We ran TASK on In2Al4As5P [P3m1] and found that its hole mass (harmonic mean over directions) is 0.317 m_e.
We ran DFT (PBEsol) on Pt3Se4 [C2/m] and found that its lowest optical phonon at the zone centre (negative if imaginary) is 72.34 cm⁻¹.
In the lab, YBr3 (FeCl3 type, R-3) shows a density of 3.95 g/cm³. We ran DFT (PBEsol) on YBr3 [P63/m] and found that its density is 4.690 g/cm³, its mean distance to the nearest neighbour is 2.848 Å, its lattice constant a is 8.303 Å, its lattice constant c is 3.898 Å and its mean distance from the Y site to its 9 nearest neighbours is 3.032 Å.
As measured, SnClI (Pnma) has a = 8.42, b = 4.43, c = 10.04 Å (X-ray diffraction, on the paper's own axes). When SnClI [Pnma] (+1% [010] uniaxial strain) is calculated with r²SCAN+rVV10, the lattice constant a is 8.505 Å, the lattice constant b is 4.427 Å, the lattice constant c is 10.09 Å, the density is 4.913 g/cm³, the mean distance to the nearest neighbour is 2.772 Å and the shortest distance from Sn to its first shell of neighbours is 2.616 Å.
In the lab, C9H9ClO3 (P21) at ambient pressure shows a volume of 10.29 Å³/atom (122 K, diffraction). We ran r²SCAN+D3(BJ) on C9H9ClO3 [P2_1] (at 2 GPa) and found that its volume is 8.8 Å³/atom.
We ran RS-DDH+SOC on K3Na2AuO2Te [P-4m2] (+1% isotropic strain within the (001) plane) and found that its calculated smallest direct gap is 3.777 eV.
When MoS3 [P63] is calculated with DFT (PBEsol) (remark: doubtful: the gap is so narrow that the bands may be inverted), the hole mass (harmonic mean over directions) is 0.532 m_e.
We ran DFT (PBEsol) on KAuH2S2 [Pm] and found that its volume is 19.1 Å³/atom.
When Nb2NiAs [P2_1/m] is calculated with DFT (PBEsol), the volume is 15.1 Å³/atom.
When La8W2Te4SeS [C2/m] is calculated with HSE06 hybrid DFT, the energy of formation is -1.06 eV/atom.
We ran PET-OMat-S (machine-learned potential) on SrCo2O3 [Cmmm] and found that its volume is 13.7 Å³/atom.
When ZrTi3O8 [Pm] (+2.4% uniaxial strain along [010], other dimensions held) is calculated with DFT (PBEsol), the hole mass (harmonic mean over directions) is 1.561 m_e, the energy relative to the unstrained cell is 6.112 meV/atom and the uniaxial stress, positive in tension is 6.968 GPa.
We ran r2SCAN meta-GGA on TaW2CN2 [P3m1] and found that its volume is 10.6 Å³/atom.
When Nb2WReS8 [Pmm2] is calculated with PBEsol+DMFT, the largest lasting moment of a d shell in the paramagnet is 0.197 μB, the largest instantaneous moment of a d shell is 1.690 μB and the mass enhancement of the quasiparticles is 1.102.
When ZrAg3 [Pm-3m] is calculated with DFT (PBEsol), the energy of formation is 0.18 eV/atom.
When W3TiS7Te [P3m1] is calculated with r²SCAN+D3(BJ), the density is 6.925 g/cm³, the mean distance to the nearest neighbour is 2.439 Å, the lattice constant a is 3.247 Å, the lattice constant c is 24.99 Å and the mean distance from the Ti site to its 6 nearest neighbours is 2.409 Å.
We ran DFT (PBEsol) on ordered HgSn0.5Ge0.5P2 [I-4] (remark: without LO-TO splitting) and found that its top optical phonon is 357 cm-1.
When Cu2Fe5Pd [Imm2] is calculated with SevenNet-0 (machine-learned potential), the volume is 12.3 Å³/atom.
When VInO3 [P6_3/mmc] is calculated with DFT (PBEsol), the volume is 12.1 Å³/atom.
We ran LAK on NbRuFeIn [F-43m] (+1.5% isotropic strain within the (001) plane) and found that its calculated smallest direct gap is 0.499 eV.
We ran DFT (PBEsol) on NaAlO2 [P6_3/mmc] and found that its mean electron mass is 0.35 m_e.
When PdAuIn [Imma] is calculated with PET-OMat-S (machine-learned potential), the volume is 21.5 Å³/atom.
When ordered Mg0.25Cd0.25Hg0.5Se [P3m1] (-3% isotropic strain within the (0001) plane) is calculated with SOGGA, the energy relative to the unstrained cell is 12.79 meV/atom and the mean in-plane stress, positive in tension is -2.421 GPa.
When Ti3IrPd2Ge2Si [Amm2] is calculated with HSE06 hybrid DFT, the density of states within about 0.2 eV of the Fermi level is 0.445 states/eV per atom.